First-principles data

[DFT-PBE] BaSi2, (11-20) film, ≈10-Å-thick layer: density of states N(E) averaged over approximately EF ± 0.2 eV = 0.315 states/eV per atom
[DFT (LDA)] tetragonal TiO2 in I4/mmm, tetragonal: lattice parameter a = 8.587 Å, unit-cell parameter c = 3.746 Å
[DFT (LDA)] monoclinic ScNbSe4 in P2/m, monoclinic, sheet, 2-layer: density of states N(E) averaged over approximately EF ± 0.2 eV = 0.181 states/eV per atom
[DFT-HSE06] trigonal Ba2SrO3 in P-3m1, trigonal, neutral point defect Cu_i, supercell size: 24 atoms: calculated widest band gap in the vicinity of the Fermi level = 3.132 eV, calculated energy gap between occupied and unoccupied states = 0.000 eV
[MACE-MPA-0 (machine-learned potential)] orthorhombic CaF2, neutral point defect O_i, in the calcium-rich limit, using a cell of 24 atoms: formation enthalpy = 2.65 eV
[HSEsol] orthorhombic WMoSe4 in Pmma, orthorhombic, neutral point defect V_Se (next to 1 Mo and 2 W), supercell size: 24 atoms: calculated widest band gap in the vicinity of the Fermi level = 0.928 eV, calculated energy gap between occupied and unoccupied states = 0.928 eV [experiment: Mo0.5W0.5Se2 (monolayer, P63/mmc): optical gap = 1.57 eV (monolayer, 300 K, photoluminescence)]
[DFT-PBEsol] monoclinic SnPtS2Te2 in Cm, monoclinic, neutral point defect V_Pt, 24-atom supercell, elemental reference states: formation enthalpy = 1.80 eV
[DFT-PBEsol] tetragonal Sr2BiNbO6 in I4/m, tetragonal: calculated VBM–CBM gap = 2.11 eV
[DFT (LDA)] orthorhombic GeSiO4 in Cmmm, orthorhombic, (100) slab, film thickness 9.1 Å (remark: doubtful: it includes the strain energy of another functional's geometry): surface energy σ = 1.72 J/m^2
[DFT-r2SCAN] tetragonal InAlSb2 in P-4m2, tetragonal, neutral point defect V_Al, supercell size: 32 atoms: mean outward relaxation of the nearest neighbours around the defect = -0.254 Å, maximum host-atom displacement = 0.289 Å
[DFT-PBEsol] α-quartz GeO2, (0001) slab, film thickness 7.6 Å: electron affinity χ = 5.45 eV
[PBE+D3(BJ)] orthorhombic BAl2P2As in Imm2, orthorhombic, (100) slab, film thickness 3.7 Å (remark: doubtful: it includes the strain energy of another functional's geometry): surface energy σ = 0.93 J/m^2
[DFT-r2SCAN] fcc Ir in Fm-3m, cubic, neutral point defect C_i, 27-atom supercell, elemental reference states: formation enthalpy = 2.81 eV
[DFT-PBE] delafossite CuInO2, (11-20) slab, film thickness 6.7 Å: mean nearest-neighbour distance = 1.919 Å, geometric slab thickness excluding atomic radii = 5.103 Å, shortest nearest-neighbor distance = 1.837 Å
[WC] AlN in F-43m, (110) surface, 4.6 Å film: electron affinity χ = 3.63 eV [experiment: AlN (wurtzite, P63mc): electron affinity = 1.9 eV (298 K)]
[DFT-PBE] monoclinic Sc2Y3AlN6 in P2/m, monoclinic, neutral point defect V_Y (site 1 of 2), supercell size: 24 atoms (remark: doubtful): total spin magnetic moment of the cell = 0.994 μB